Within DFT (PBEsol), a Ta-on-vanadium substitution (Ta_V) (next to 2 Ti, 3 V and 9 W) in Ti2V5W5 (P3m1) (substitution level 1/15) is found to have a ΔE_sub of 0.09 eV. BaSrSI2 (P1) was studied in HSE06+D3 (remark: doubtful), where its electron effective mass m* equals 0.84 m_e. The (010) surface of Au4Cu5Zn (C2/m) (3.9 Å film) was studied in DFT (PBEsol), where its DOS within ~0.2 eV of E_F equals 0.378 states/eV per atom. Within vdW-DF3-opt2, a Ta-on-W substitution (Ta_W) in WIr3 (Pm-3m) (substitution level 1/8) is found to have a DOS within ~0.4 eV of E_F of 0.721 states/eV per atom. Within hybrid DFT (HSE06), the (10-11) surface of Cu7Al6 (R-3m) (film thickness 12.4 Å) is found to have a DOS within ~0.2 eV of E_F of 0.216 states/eV per atom. Within vdW-DF2, the neutral C interstitial (C_i) in TiTaCu (P4/nmm) (supercell of 24 atoms) is found to have a DOS within ~0.4 eV of E_F of 0.856 states/eV per atom. orthorhombic AgInS2 was studied in WC, where its theoretical min. direct gap equals 0.452 eV. In experiments on it, the band gap is 1.98 eV (300 K, polarized electroreflectance). YRhAu2 (I4/mmm) was studied in DFT (r2SCAN), where its cell parameter a equals 4.010 angstrom, its c lattice constant equals 9.040 angstrom, its ρ equals 13.38 g/cm^3, its mean nearest-neighbour (NN) spacing equals 2.835 angstrom and its shortest interatomic distance equals 2.835 angstrom. A neutral Mo vacancy (V_Mo) (site 2 of 3) in TiMo3Te8 (Pmm2) (supercell of 24 atoms) was studied in rVV10, where its DOS within ~0.4 eV of E_F equals 0.779 states/eV per atom. A Pb-on-Mg substitution (Pb_Mg) (next to 9 In and 3 Mg) in Mg4In3 (P63/m) (substitution level 1/16) was studied in DFT (PBEsol) (remark: doubtful), where its ΔE_sub equals 0.38 eV. Within r2SCAN+rVV10, a vanadium-on-Mo substitution (site 2 of 3) in TaMo3Se6Te2 (P3m1) (substitution level 1/9) is found to have a cell parameter a of 3.403 angstrom, a c lattice constant of 26.43 angstrom, a ⟨d_NN⟩ (dopant site, 6-fold coordination) of 2.500 angstrom and a volumetric strain based on volume per atom of -0.445 %. The (10-11) surface of Cu2SnP2 (P-3m1) (5.9 Å film) was studied in MACE-MPA-0 (machine-learned potential), where its surface formation energy equals 0.35 J m⁻². Within PBEsol+DMFT, the (101) surface of FeCo2Al3 (P4/mmm) (10.7 Å film) is found to have a maximum dynamically screened moment of a d shell in the paramagnetic state of 1.714 Bohr magnetons, a largest instantaneous d-shell moment m_inst of 2.280 Bohr magnetons and a quasi-particle mass in units of the bare band mass of 2.546. Within DFT (r2SCAN), Ba4CuZn (P4/mmm) is found to have a formation energy from the elements of -0.05 eV atom⁻¹. Na substituting for Ca in CaMnF6 (Fm-3m) (1 in 4) was studied in DFT (r2SCAN), where its cell parameter a equals 8.092 angstrom, its ⟨d_NN⟩ (dopant site, 6-fold coordination) equals 2.272 angstrom and its volumetric strain based on volume per atom equals -0.565 %. The (010) surface of Ag2S3 (Fdd2) (12.3 Å film) was studied in PBEsol+D3 (remark: doubtful: it includes the strain energy of another functional's geometry), where its surface formation energy equals 0.38 J m⁻². Within optB88-vdW, a neutral Mg-on-Cd antisite (Mg_Cd) in MgCdZn2Se4 (P3m1) (32-atom supercell, referenced to the pure elements) (remark: doubtful: it includes the strain energy of another functional's geometry) is found to have a formation energy of -1.65 eV. The (11-20) surface of Co5NiCu (R3m) (film thickness 4.9 Å) was studied in DFT (r2SCAN), where its work function Φ equals 4.51 eV. Within DFT (r2SCAN), Pd7Cu2 (P-31m) is found to have a DOS within ~0.4 eV of E_F of 1.268 states/eV per atom. Within DFT-LDA, a Hg-on-In substitution (Hg_In) (site 1 of 3) in In5Al2As7 (I-4m2) (substitution level 1/10) (remark: doubtful) is found to have a net spin magnetisation per cell of 0.059 Bohr magnetons and a highest spin moment of any atom of 0.015 Bohr magnetons. Li2ZrO3 (Cmmm) was studied in PET-MAD-S 1.6+D3(BJ) (machine-learned potential), where its volume per atom equals 10.6 Å^3/atom. A H-on-O substitution (H_O) (site 4 of 4) in andalusite (Al2SiO5) (substitution level 1/20) was studied in PBEsol+D3(BJ) (remark: doubtful: it includes the strain energy of another functional's geometry), where its ΔE_sub equals 7.33 eV. Within hybrid DFT (HSE06), a neutral H interstitial in Ba2Pd6BAs (C2/m) (30-atom cell) is found to have a DOS within ~0.4 eV of E_F of 0.360 states/eV per atom. Nb3WRh4Ni8 (I4/mmm) was studied in MACE-MPA-0 (machine-learned potential), where its formation energy from the elements equals -0.29 eV atom⁻¹.